First-principles data

Calculations on the (101) surface of Hf2Ga in I4/mcm (4.2 Å film) with PBEsol yield a density of electronic states g(E) within roughly 0.2 eV on either side of the Fermi level of 1.265 states/eV per atom.

With GLLB-SC, we obtain for rhombohedral GaAlO3 in No. 148 a computed minimum vertical band gap of 6.774 eV. Measurements on GaAlO3 (alloy, R-3c) find a band gap of 6.45 eV (film, XPS energy-loss onset).

Calculations on a 2D slab of trigonal TiSTe in No. 156 (2 ML) with rVV10 yield a computed E_g of 0.0 eV.

With r2SCAN, we obtain for monoclinic lanthanum tantalate in No. 13 a formation enthalpy of -3.5 eV atom⁻¹.

With LDA, we obtain for rhombohedral InGaO3 in No. 146 (remark: doubtful: it includes the strain energy of another functional's geometry) a formation enthalpy of -1.9 eV atom⁻¹.

Calculations on a neutral Ge vacancy defect (next to 2 Ge and 2 Si) in orthorhombic SiGe in No. 38 (in-plane biaxial strain of -1.2%, (100) orientation (pseudocubic {110}), 32-atom simulation cell) with PBE yield a mean outward relaxation of the nearest neighbours around the defect of -0.261 Å and a maximum atomic displacement in the host lattice of 0.366 Å.

Calculations on neutral antisite Se on the S sublattice (site 1 of 3) in trigonal Cd4S3Se in No. 156 (32-atom simulation cell, with respect to the elemental phases) with PET-MAD-S 1.6 (machine-learned potential) yield a formation energy of 0.2 eV.

Calculations on a (100)-oriented surface of D0a TaNi3 (d_slab = 6.4 Å) with PBE yield a mean nearest-neighbour (NN) spacing of 2.508 Å, a slab thickness between the outermost nuclei of 4.240 Å and a shortest interatomic distance of 2.453 Å.

Calculations on h-gallium telluride with PBE+D3+SOC yield a density of electronic states g(E) within roughly 0.2 eV on either side of the Fermi level of 0.026 states/eV per atom.

With r2SCAN, we obtain for a neutral S vacancy defect in rhombohedral LiSbS3 in No. 161 (30-atom simulation cell, with respect to the elemental phases) (remark: doubtful: it includes the strain energy of another functional's geometry) a formation energy of 0.0 eV.

With PBEsol, we obtain for a (100)-oriented surface of orthorhombic V2SeS in No. 59 (d_slab = 6.4 Å) a density of electronic states g(E) within roughly 0.2 eV on either side of the Fermi level of 1.135 states/eV per atom.

With r2SCAN, we obtain for a neutral Ti vacancy defect (site 1 of 2) in monoclinic NbWTi2O8 in No. 6 (supercell of 24 atoms) a density of electronic states g(E) within roughly 0.4 eV on either side of the Fermi level of 0.143 states/eV per atom.

With LDA, we obtain for substitutional Si on the Sb site (site 1 of 6) in monoclinic TaNb5Sb6 in No. 8 (doped with 5.56% silicon) a computed energy separation between the highest filled and lowest empty states of 0.000 eV.

With LDA, we obtain for a neutral Ta vacancy defect (site 1 of 2) in tetragonal Sr2CaTa3O9 in No. 123 (30-atom simulation cell, with respect to the elemental phases) (remark: doubtful: it includes the strain energy of another functional's geometry) a formation energy of 2.5 eV.

Calculations on cubic CoAu3 in No. 221 with MACE-MPA-0 (machine-learned potential) (remark: not the ground state) yield a formation enthalpy of 0.2 eV atom⁻¹.

With PBEsol, we obtain for a sheet of HfSn2SSe5 an electron affinity (EA) of 5.5 eV.

With PBE0@PBE, we obtain for the (110) surface of zinc-blende GaP in F-43m (17.3 Å film) a computed E_g of 2.4 eV. In the lab, bulk GaP (zinc-blende, F-43m) shows a band gap of 2.3 eV (indirect).

With PBE0@PBE, we obtain for Janus SnSSe in P3m1 a computed minimum vertical band gap of 2.680 eV.

With PBE+D3(BJ), we obtain for a sheet of BiSbSe2Te in P2/m (2 layers) a m_e* of 0.09 mₑ.

With PET-OMat-S (machine-learned potential), we obtain for Co2Pt3CuAl6 in Pmm2 a bulk modulus of 166 GPa.

Calculations on monoclinic Zr3VC2N2 in No. 12 with LDA yield a density of electronic states g(E) within roughly 0.4 eV on either side of the Fermi level of 0.363 states/eV per atom.

Calculations on substitutional Mo on the Nb site in hexagonal Hf3Nb2Al3 in No. 193 (site fraction 1/8) with TPSS yield a density of electronic states g(E) within roughly 0.4 eV on either side of the Fermi level of 0.685 states/eV per atom.

Calculations on substitutional Te on the Sb site in orthorhombic Al4As3Sb in No. 25 (site fraction 1/4) with PBE+D3(BJ) (remark: doubtful: it includes the strain energy of another functional's geometry) yield a substitution energy E_sub of 0.4 eV.

Calculations on a (010)-oriented surface of monoclinic In3Ga3Sb2As4 in No. 8 (d_slab = 12.8 Å) with r2SCAN yield a computed E_g of 0.8 eV.

Calculations on rhombohedral Al2PAs in No. 160 with PBE+D3 yield a computed largest eigenvalue gap in the neighborhood of the Fermi level of 1.462 eV and a computed energy separation between the highest filled and lowest empty states of 1.462 eV.

Calculations on a (11-20)-oriented surface of trigonal In3As2Sb in No. 156 (d_slab = 8.8 Å) with PET-OMAD-S (machine-learned potential) yield a γ_surf of 0.4 J/m2.

Calculations on substitutional In on the Zn site (next to 4 S) in trigonal CdZnSSe in No. 156 (doped with 12.5% indium) with PBE0 yield a computed largest eigenvalue gap in the neighborhood of the Fermi level of 1.050 eV and a computed energy separation between the highest filled and lowest empty states of 0.000 eV. In experiments on Cd0.5Zn0.5S0.5Se0.5 (wurtzite, P63mc), the band gap is 2.43 eV (film, 300 K, optical transmission).

With PET-MAD-S 1.6 (machine-learned potential), we obtain for a (11-20)-oriented surface of 15R-zinc sulfide (d_slab = 3.8 Å) a γ_surf of 0.4 J/m2.

With PET-OMat-S (machine-learned potential), we obtain for a neutral N vacancy (next to 2 Ge and 1 Si) in Ge5SiN8 in I-4 (28-atom cell, from the pure elements) a formation energy of 2.8 eV.

Calculations on a (010)-oriented surface of orthorhombic Ga3PAs2 in No. 44 (d_slab = 18.0 Å) with HSE06 yield a computed E_g of 1.7 eV.

Calculations on a (100)-oriented surface of tetragonal In2AlAs3 in No. 119 (d_slab = 4.2 Å) with PBE yield an electron affinity (EA) of 3.6 eV.

With PBEsol, we obtain for Cs2PtCl5F in I4mm a m_e* of 0.98 mₑ.